Task: estimate the DFT-r2SCAN result for a two-dimensional structure of RbF.
Answer: ionization potential 5.92 eV

Q: What does DFT-PBEsol give for MnNi2CoB2 [Cm]?
A: The average DOS within approximately ±0.2 eV of the Fermi level is 0.889 states/eV per atom, the spin polarisation near the Fermi level is -28.88 % and the highest spin moment of any atom is 2.192 μ_B.

Q: What does DFT-r2SCAN give for hexagonal Cu3PSb [P-6m2, hexagonal] (under 5 GPa pressure) (remark: doubtful: the k-mesh, or the interpolation on it, may be too coarse)?
A: The average DOS within approximately ±0.2 eV of the Fermi level is 0.602 states/eV per atom.

Q: What does DFT-PBEsol give for orthorhombic MoW2O9 [Cmmm, orthorhombic]?
A: The formation energy from the elements is -2.08 eV/atom.

Task: estimate the DFT-PBE result for Zn2SiO4-II (+3.6% strain applied along the [001] axis).
Answer: E_strain 3.621 meV/atom and axial stress under uniaxial loading (tensile positive) 2.672 GPa

Q: What does mBJ give for tetragonal CuAgCl2 [P4/mmm, tetragonal] (remark: doubtful)?
A: The directionally averaged hole effective mass (harmonic mean) is 1.820 m_e.

Q: What does GFN1-xTB (tight binding) give for monoclinic NbMoS4 [Cm, monoclinic] (remark: doubtful: it relaxed to a cell whose proportions differ from the given one's by over 8%)?
A: The K0 is 49 GPa.

Task: estimate the DFT-PBE result for rhombohedral Cd2SeTe [R3m, rhombohedral] (-2.4% biaxial strain parallel to (0001)).
Answer: lowest optical-branch frequency at the BZ center (negative for an imaginary mode) 30.06 cm-1

Q: What does DFT-PBE give for monoclinic Ta3SbO10 [Pm, monoclinic]?
A: The effective mass of electrons is 0.98 m_e.

Q: What does PBE+D3 give for rhombohedral MgZnO2 [R3m, rhombohedral] (-0.8% biaxial strain parallel to (0001))?
A: The E_strain is 1.198 meV/atom and the average in-plane normal stress (+ tensile, − compressive) is -1.717 GPa.

Task: estimate the HSE06@PBE result for 2H-WSSe [P6_3mc, hexagonal] (+1% biaxial strain parallel to (0001)).
Answer: theoretical smallest valence-to-conduction band gap at the same k-point 1.992 eV
As measured, WSSe (alloy, P63/mmc) has an optical gap of 1.77 eV (1 layer, micro-photoluminescence peak).

Q: What does PBE+U give for tetragonal EuCr4Tl8 [I4/mmm, tetragonal]?
A: The formation energy from the elements is 0.34 eV/atom.